Simulation summary

Formula, Symmetry, Case, Method, V/N [Å^3/atom], experiment
ZrCu2In, Fm-3m, at 8 GPa, PBEsol, 15.1, ZrCu2In (Fm-3m) at ambient pressure: volume 16.15 Å³/atom (diffraction)